First-principles data

With DFT (PBEsol), we obtain for Ti2Rh (Fd-3m) a volume per atom of 14.7 Å3/atom.
With DFT (r2SCAN), we obtain for B2PAs (I-42d) ([110] axis strained uniaxially by -3%) a volume per atom of 12.3 Å3/atom.
Calculations on ordered Cd0.8Hg0.2S0.8Se0.2 (R3m) with DFT (r2SCAN) yield a volume per atom of 26.2 Å3/atom.
As measured, unstrained Mo (Im-3m) has a volume of 15.58 Å³/atom (diffraction). With EAM (force field), we obtain for Mo (Im-3m) (+0.8% biaxial strain in the (111) plane) a volume per atom of 15.8 Å3/atom.
With DFT (PBEsol), we obtain for Rb3LuBr6 (R-3) a volume per atom of 39.2 Å3/atom.
With PET-OMAD-S (machine-learned potential), we obtain for Hf6CNO (P312) ([1-100] axis strained uniaxially by -3%) a volume per atom of 14.9 Å3/atom.
Calculations on Ba2ZrSnO6 (Fm-3m) with rigid-ion Morse (force field) yield a volume per atom of 14.4 Å3/atom.
Calculations on CsK2AsO4 (I-42m) with r²SCAN+D4 yield a volume per atom of 19.9 Å3/atom.